First-principles data

compound; space group; system; theory; result; experimental value
YMnO3 (yttrium manganite); P63cm; double counting: following, kelvin: 600; r2SCAN+DMFT at 600 K, paramagnetic; "E_g (DMFT, paramagnetic) 1.9 eV; largest long-time local moment (z component, paramagnetic DMFT) 3.87 μB; maximum root-mean-square z component of the instantaneous local moment in DMFT 3.95 μB"; YMnO3 (P63cm): optical gap 1.35 eV (powder, absorption edge)
Ca2Zr2N2S3; C2/m; -; r²SCAN; volume per atom 19.8 Å³/atom; -
Sr2TiSiO6; Fm-3m; -; r2SCAN+rVV10; heat of formation -3.36 eV/atom; -
Mn2Fe2AlB4; Immm; -; r²SCAN; volume per atom 8.9 Å³/atom; -
MgAl2SiO6; R-3; -; r²SCAN; heat of formation -3.05 eV/atom; -
W4Fe4Si3As; P-43m; -; r²SCAN; "shear modulus μ 126 GPa; elastic modulus (E) 323 GPa"; -
Nb3Mo2C; C2/m; -; r²SCAN; "mass per unit volume 8.81 g cm⁻³; ΔE vs. competing phases 44 meV/atom; atomization energy per atom 6.67 eV/atom; DOS at E_F 0.49 per eV per atom"; -
HfTaOs4Al2; P4/mmm; -; r²SCAN; volume per atom 15.1 Å³/atom; -
CuS2; C2/m; (100) surface; r2SCAN+rVV10; WF 5.31 eV; -
Hg3(BH4)2Te2; P1; -; r2SCAN+rVV10; volume per atom 15.7 Å³/atom; -
NaAtF6; R-3; -; r²SCAN; magnetization M 0.00 μB per atom; -
Cr6C; C2/m; -; r²SCAN; volume per atom 10.4 Å³/atom; -
Ca3Cr2O7; Cmc21; -; r2SCAN+U; "maximum local magnetic moment 1.62 μB; saturation magnetization 0.00 T; energy of the lowest non-ferromagnetic order relative to the ferromagnetic state -26 meV per magnetic atom"; -
CaNiAu5As3; Pm; -; r²SCAN; "mass per unit volume 11.51 g cm⁻³; ΔE vs. competing phases 127 meV/atom; atomization energy per atom 3.50 eV/atom; DOS at E_F 0.31 per eV per atom"; -
Tl2MoSe4; P-62m; -; r²SCAN; "mass per unit volume 6.79 g cm⁻³; ΔE vs. competing phases 239 meV/atom; atomization energy per atom 3.14 eV/atom; DOS at E_F 0.56 per eV per atom"; -
Al2GeO5; Pmmn; -; HSE; heat of formation -2.59 eV/atom; -